Computed values

Within r2SCAN+rVV10, WZn2O4 (#15) is found to have a volume per atom of 13.2 Å^3/atom. Within r²SCAN, HfPtGe2 (P4/nmm) is found to have a volume per atom of 17.0 Å^3/atom. Within optB88-vdW, orthorhombic SiS2 ([010] axis strained uniaxially by -1.5%) is found to have a volume per atom of 24.3 Å^3/atom. Experimentally, unstrained SiS2 (Ibam) has a volume of 24.96 Å³/atom (diffraction). Within HSE, Ge (Cmcm) is found to have a volume per atom of 19.3 Å^3/atom. Measurements on Ge (Fd-3m) find a volume of 22.64 Å³/atom (298 K, diffraction). YLiI4 (#10) was studied in PET-OMat-S+D3(BJ) (machine-learned potential), where its volume per atom equals 35.9 Å^3/atom. Within r²SCAN, Zn6TiO8 (Fm-3m) (-0.75% uniaxial strain along [111]) is found to have a volume per atom of 10.3 Å^3/atom. Within vdW-DF3-opt2, HfZrSe2Te2 (#10) is found to have a volume per atom of 27.5 Å^3/atom. PtCaN (#131) was studied in r²SCAN, where its volume per atom equals 16.8 Å^3/atom. SnCSi (#164) was studied in HSEsol+SOC, where its volume per atom equals 16.9 Å^3/atom. Within MACE-MPA-0 (machine-learned potential), InZnFe4Ti6 (#139) is found to have a volume per atom of 14.6 Å^3/atom. AlTa7 (#65) was studied in GGA-PBEsol, where its volume per atom equals 17.4 Å^3/atom. MoV2O8 (#35) ([001] axis strained uniaxially by +2%) was studied in r²SCAN, where its volume per atom equals 13.3 Å^3/atom. Measurements on unstrained MoV2O8 (Cmm2) find a volume of 13.18 Å³/atom (diffraction). Within GGA-PBEsol, CuNiRh (#99) is found to have a volume per atom of 11.9 Å^3/atom. Within HSE06+D3(BJ), CdNS3 (#148) is found to have a volume per atom of 17.5 Å^3/atom. Zn4SSe2Te (#12) was studied in GGA-PBEsol, where its volume per atom equals 18.9 Å^3/atom. Zn2Ni2NbTi (#164) was studied in PET-OMAD-S (machine-learned potential), where its volume per atom equals 13.2 Å^3/atom.